Task: estimate the r²SCAN result for ordered Ga0.4Al0.6As0.4Sb0.6 (No. 160) (external pressure of 1.5 GPa).
Answer: volume 25.9 Å3/atom

Task: estimate the GGA-PBEsol result for Au2InSi3 (No. 115).
Answer: volume 19.3 Å3/atom

Task: estimate the r²SCAN result for pyrochlore Lu2V2O7 (external pressure of 12 GPa).
Answer: volume 10.5 Å3/atom

Task: estimate the r2SCAN+rVV10 result for TiCoAl (No. 107) (uniaxial [001] strain of -1.5%).
Answer: volume 13.3 Å3/atom

Q: What does MS1 give for ordered Mg0.5Zn0.5S (No. 156) (uniaxial [1-100] strain of +1%)?
A: The volume is 21.5 Å3/atom.

Task: estimate the PET-MAD-S 1.6 (machine-learned potential) result for NaIn2Br3 (No. 71).
Answer: volume 33.0 Å3/atom

Q: What does GGA-PBEsol give for BeZn2CdS4 (P-42m)?
A: The volume is 19.1 Å3/atom.

Task: estimate the optB88-vdW result for In4NAs3 (No. 160).
Answer: volume 26.5 Å3/atom

Task: estimate the HSEsol+SOC result for BaAgZn2Ga (No. 44) (external pressure of 4 GPa).
Answer: volume 20.8 Å3/atom

Task: estimate the GGA-PBEsol result for GaAs (gallium monoarsenide) (No. 36).
Answer: volume 22.7 Å3/atom
In experiments on GaAs (F-43m), the volume is 22.59 Å³/atom (diffraction).

Task: estimate the PET-MAD-S 1.6 (machine-learned potential) result for Sc2ZrRu3Si3 (No. 38).
Answer: volume 15.6 Å3/atom

Task: estimate the HSE06+D3(BJ) result for IBr (iodine(I) bromide) (No. 14) (external pressure of 2 GPa) (remark: doubtful: it relaxed to a cell whose proportions differ from the given one's by over 8%).
Answer: volume 31.8 Å3/atom